RuTe2 (Pa-3): calculated and measured properties

Highest zone-center phonon (calculated without LO-TO splitting): calculated: optB88-vdW 219.6 cm⁻¹; GGA-PBEsol 234.9 cm⁻¹; PET-OMAD-S (machine-learned potential) 224.1 cm⁻¹; r²SCAN 229 cm⁻¹; GGA-PBE 219.3 cm⁻¹; PET-OMat-S (machine-learned potential) 219.1 cm⁻¹; SevenNet-l3i5 (machine-learned potential) 191.4 cm⁻¹; LDA 237.6 cm⁻¹; AM05 237 cm⁻¹ | measured: 247 cm⁻¹ (single crystal, 80 K, far-infrared reflectance peak)
Density: calculated: GGA-PBEsol 9.128 g/cm³; r²SCAN 8.85 g/cm³; optB86b-vdW 8.88 g/cm³; GGA-PBE 8.76 g/cm³; r2SCAN+rVV10 8.96 g/cm³ | measured: 9.066 g/cm³ (pyrite)
Lattice constant a: calculated: r²SCAN 6.44 Å; GGA-PBEsol 6.376 Å; GGA-PBE 6.461 Å | measured: 6.37 Å (C2 (pyrite type), diffraction)